DFT results

tetragonal Bi2PbTe4 (I-4m2, no. 119), under 6 GPa; DFT (PBE); unit cell dimension a: 6.142 Å; unit-cell parameter c: 12.09 Å; density ρ: 8.266 g/cm^3; ⟨dNN⟩: 3.037 Å; shortest Te–neighbor distance in the first coordination shell: 2.995 Å; longest Te–neighbour distance in the first coordination sphere: 3.207 Å; vs observed: Bi2PbTe4 (trigonal, R-3m) at ambient pressure: density = 7.93 g/cm³ (X-ray density)
orthorhombic Nb2TaC3 (Immm, no. 71), (001) in-plane biaxial strain of +1%; DFT (PBE); unit cell dimension a: 3.203 Å; lattice constant b: 4.520 Å; unit-cell parameter c: 9.462 Å; density ρ: 9.767 g/cm^3; ⟨dNN⟩: 2.244 Å; shortest Ta–neighbor distance in the first coordination shell: 2.233 Å
cementite-type Pd3P, under uniaxial strain of -1.6% in the [010] direction; r2SCAN meta-GGA; unit cell dimension a: 6.088 Å; lattice constant b: 7.363 Å; unit-cell parameter c: 5.222 Å; density ρ: 9.937 g/cm^3; ⟨dNN⟩: 2.329 Å; shortest Pd–neighbor distance in the first coordination shell: 2.317 Å; vs observed: Pd3P (Pnma): a = 5.971, b = 7.445, c = 5.166 Å (diffraction, on the paper's own axes); unstrained Pd3P (Pnma): density = 10.275 g/cm³ (x-ray)
rock-salt sodium iodide; r2SCAN meta-GGA; unit cell dimension a: 6.446 Å; density ρ: 3.717 g/cm^3; ⟨dNN⟩: 3.223 Å; shortest I–neighbor distance in the first coordination shell: 3.223 Å; longest I–neighbour distance in the first coordination sphere: 3.223 Å; vs observed: a = 6.46 Å (rock-salt (B1), 298 K), density = 3.67 g/cm³ (nominal density)
Ti3C2Si MAX phase, under uniaxial strain of +1% in the [1-100] direction; r2SCAN meta-GGA; unit cell dimension a: 3.093 Å; unit-cell parameter c: 17.65 Å; density ρ: 4.472 g/cm^3; ⟨dNN⟩: 2.208 Å; shortest C–neighbor distance in the first coordination shell: 2.091 Å; longest C–neighbour distance in the first coordination sphere: 2.202 Å; vs observed: unstrained Ti3C2Si (P63/mmc): a = 3.06, c = 17.69 Å, density = 4.4 g/cm³
InAlN2 (I-42d), +2.4% biaxial strain in the (001) plane; DFT (PBEsol); unit cell dimension a: 4.812 Å; unit-cell parameter c: 8.919 Å; density ρ: 5.461 g/cm^3; ⟨dNN⟩: 1.976 Å; shortest Al–neighbor distance in the first coordination shell: 1.909 Å; longest Al–neighbour distance in the first coordination sphere: 1.909 Å
orthorhombic Hf2ScKO6 (Amm2, no. 38), under 5 GPa; r2SCAN meta-GGA; unit cell dimension a: 8.079 Å; lattice constant b: 5.608 Å; unit-cell parameter c: 5.831 Å; density ρ: 6.750 g/cm^3; ⟨dNN⟩: 2.074 Å; shortest O–neighbor distance in the first coordination shell: 1.976 Å
hexagonal zirconium monotelluride (P-6m2, no. 187), (0001) in-plane biaxial strain of +1.5%; DFT (PBE); unit cell dimension a: 3.842 Å; unit-cell parameter c: 3.831 Å; density ρ: 7.420 g/cm^3; ⟨dNN⟩: 2.931 Å; shortest Zr–neighbor distance in the first coordination shell: 2.931 Å; longest Zr–neighbour distance in the first coordination sphere: 2.931 Å; vs observed: unstrained ZrTe (P-6m2): a = 3.76, c = 3.86 Å (diffraction)
tetragonal Ga2In4Sb3As3 (P-4m2, no. 115), under uniaxial strain of +3% in the [110] direction; DFT (PBE); unit cell dimension a: 4.477 Å; unit-cell parameter c: 18.71 Å; density ρ: 5.268 g/cm^3; ⟨dNN⟩: 2.681 Å; shortest Sb–neighbor distance in the first coordination shell: 2.701 Å; longest Sb–neighbour distance in the first coordination sphere: 2.836 Å
rhombohedral CdPbTe2 (R-3m, no. 166); DFT (PBEsol); unit cell dimension a: 4.406 Å; unit-cell parameter c: 21.48 Å; density ρ: 7.930 g/cm^3; ⟨dNN⟩: 3.067 Å
trigonal AlGa4In3Se8 (P3m1, no. 156); PBE+D3(BJ); unit cell dimension a: 3.858 Å; unit-cell parameter c: 32.51 Å; density ρ: 5.080 g/cm^3; ⟨dNN⟩: 2.538 Å; shortest Al–neighbor distance in the first coordination shell: 2.484 Å; longest Al–neighbour distance in the first coordination sphere: 2.486 Å
FeGa2Te4 (P-42m), at 6 GPa; DFT (PBE); unit cell dimension a: 5.733 Å; unit-cell parameter c: 5.773 Å; density ρ: 6.175 g/cm^3; ⟨dNN⟩: 2.551 Å; shortest Te–neighbor distance in the first coordination shell: 2.527 Å; longest Te–neighbour distance in the first coordination sphere: 2.611 Å
Ge3Si3N8 (Imm2), +1.5% biaxial strain in the (001) plane; DFT-LDA; unit cell dimension a: 5.678 Å; lattice constant b: 5.703 Å; unit-cell parameter c: 7.842 Å; density ρ: 5.418 g/cm^3; ⟨dNN⟩: 1.851 Å; shortest Ge–neighbor distance in the first coordination shell: 1.851 Å
tetragonal W6Ta (I4/mmm, no. 139), (001) in-plane biaxial strain of -0.75%; DFT (PBE); unit cell dimension a: 3.174 Å; unit-cell parameter c: 22.59 Å; density ρ: 18.73 g/cm^3; ⟨dNN⟩: 2.750 Å; shortest W–neighbor distance in the first coordination shell: 2.741 Å; longest W–neighbour distance in the first coordination sphere: 2.797 Å
rhombohedral Ga5N2P2As (R3m, no. 160), under uniaxial strain of -2% in the [0001] direction; DFT (PBE); unit cell dimension a: 3.686 Å; unit-cell parameter c: 44.52 Å; density ρ: 4.882 g/cm^3; ⟨dNN⟩: 2.144 Å; shortest Ga–neighbor distance in the first coordination shell: 1.939 Å; longest Ga–neighbour distance in the first coordination sphere: 2.431 Å
rhombohedral ordered AlP0.5As0.5 (R3m, no. 160), under uniaxial strain of -1% in the [1-100] direction; DFT (PBEsol); unit cell dimension a: 3.915 Å; unit-cell parameter c: 19.35 Å; density ρ: 3.079 g/cm^3; ⟨dNN⟩: 2.388 Å; shortest P–neighbor distance in the first coordination shell: 2.370 Å; longest P–neighbour distance in the first coordination sphere: 2.393 Å
rhombohedral Zn17Ce2 (R-3m, no. 166); DFT (PBE); unit cell dimension a: 9.054 Å; unit-cell parameter c: 13.27 Å; density ρ: 7.360 g/cm^3; ⟨dNN⟩: 2.655 Å; vs observed: a = 9.091, c = 13.285 Å (diffraction)
triclinic GaIn5As2P4 (P1, no. 1), under uniaxial strain of -3% in the [010] direction; DFT (PBEsol); unit cell dimension a: 6.831 Å; lattice constant b: 6.959 Å; unit-cell parameter c: 7.188 Å; density ρ: 5.092 g/cm^3; ⟨dNN⟩: 2.467 Å; shortest P–neighbor distance in the first coordination shell: 2.348 Å
WMoS2Se2 (P-6m2), +0.5% biaxial strain in the (0001) plane; PBE+D3(BJ); unit cell dimension a: 3.230 Å; unit-cell parameter c: 12.40 Å; density ρ: 7.441 g/cm^3; ⟨dNN⟩: 2.472 Å; shortest Se–neighbor distance in the first coordination shell: 2.526 Å; longest Se–neighbour distance in the first coordination sphere: 2.526 Å
ZrMoN2 (P-6m2), +1% uniaxial strain along [1-100]; DFT (PBE); unit cell dimension a: 3.025 Å; unit-cell parameter c: 5.626 Å; density ρ: 8.061 g/cm^3; ⟨dNN⟩: 2.199 Å; shortest N–neighbor distance in the first coordination shell: 2.161 Å; longest N–neighbour distance in the first coordination sphere: 2.570 Å
orthorhombic ZrAl2O5 (Cmcm, no. 63), (001) in-plane biaxial strain of +3%; r2SCAN meta-GGA; unit cell dimension a: 3.741 Å; lattice constant b: 9.821 Å; unit-cell parameter c: 9.986 Å; density ρ: 4.076 g/cm^3; ⟨dNN⟩: 1.919 Å; shortest Al–neighbor distance in the first coordination shell: 1.846 Å
hexagonal NbYN2S (P-6m2, no. 187), under uniaxial strain of +1% in the [0001] direction; DFT (PBEsol); unit cell dimension a: 3.632 Å; unit-cell parameter c: 12.78 Å; density ρ: 5.503 g/cm^3; ⟨dNN⟩: 2.188 Å; shortest S–neighbor distance in the first coordination shell: 2.785 Å; longest S–neighbour distance in the first coordination sphere: 2.903 Å
AuPb2Sn2 (Ccc2), +2% biaxial strain in the (001) plane; r2SCAN meta-GGA; unit cell dimension a: 6.881 Å; lattice constant b: 12.34 Å; unit-cell parameter c: 6.550 Å; density ρ: 10.14 g/cm^3; ⟨dNN⟩: 2.938 Å; shortest Au–neighbor distance in the first coordination shell: 2.883 Å
AuCu3-type lanthanum tristannide; DFT (PBE); unit cell dimension a: 4.820 Å; density ρ: 7.341 g/cm^3; ⟨dNN⟩: 3.408 Å; vs observed: a = 4.774 Å (quoted from Gambino et al.)